First-principles data

Within DFT-r2SCAN, La3Pd4 (R-3) is found to have a density of 8.50 g/cm³, an energy above competing phases of 8 meV/atom, a cohesive energy of 4.88 eV/atom and a states at Fermi level of 0.60 per eV per atom.
In the lab, CuAlSe2 (I-42d) shows a volume of 21.54 Å³/atom (diffraction). Within r²SCAN+rVV10, chalcopyrite CuAlSe2 (I-42d) is found to have a volume of 21.4 Å³ per atom.
Sr2Te6Y3 (C2/m) was studied in r²SCAN+rVV10, where its net magnetic moment equals 0.00 μB per atom.
Within DFT-HSE06, Ag3SbTe3 (R-3) is found to have a computed band gap of 0.92 eV.